HSE06 gives M-ErTaO4 (remark: 4f levels left out) a calculated band gap of 5.75 eV. HSE06 predicts that two-layer pseudowollastonite (CaSiO3) in C2/c has a calculated band gap of 6.54 eV. r2SCANh gives chalcopyrite CdSiAs2 a calculated band gap of 1.61 eV. Experiment gives it a band gap of 1.55 eV (chalcopyrite). r²SCAN predicts that Te1 Ti1 in Pnma has a calculated band gap of 0.00 eV. r²SCAN gives Ti6TaRh5 in Pmmm (no spin) a calculated band gap of 0.00 eV. HSE06 gives InP3O9 in Cc a calculated band gap of 6.64 eV. In experiments on InP3O9 (phase not stated), the band gap is 5.6 eV. HSE06 predicts that scheelite DyVO4 (remark: 4f levels left out) has a calculated band gap of 4.36 eV. Experimentally, DyVO4 (I41/amd) has a band gap of 3.72 eV (powder, diffuse reflectance). HSEsol gives Al2 P1 Sb1 in I-42d a calculated band gap of 1.71 eV. HSE06 gives Ag1 In1 Se3 Zn1 in I-42d a calculated band gap of 1.25 eV. an optimally tuned hybrid with spin-orbit coupling predicts that Cd3 Hf2 O7 in Cmc21 has a calculated band gap of 3.96 eV. r2SCAN+U predicts that Ca1 Co2 F6 in P-31m has a calculated band gap of 3.94 eV. DD-RSH-CAM predicts that Ca2Si3O8 in C2/m has a calculated band gap of 8.33 eV. HSE06 predicts that C3 N6 Sm2 in C2/m (remark: 4f levels left out) has a calculated band gap of 3.60 eV. r²SCAN predicts that Cd1 S1 Se4 Zn4 in Imm2 has a calculated band gap of 1.75 eV. r2SCAN+U gives Ag2 Mg1 O4 in I41/amd a calculated band gap of 0.99 eV. DD-RSH-CAM gives Al2 Mg1 N4 Si1 in Pmn21 a calculated band gap of 6.56 eV.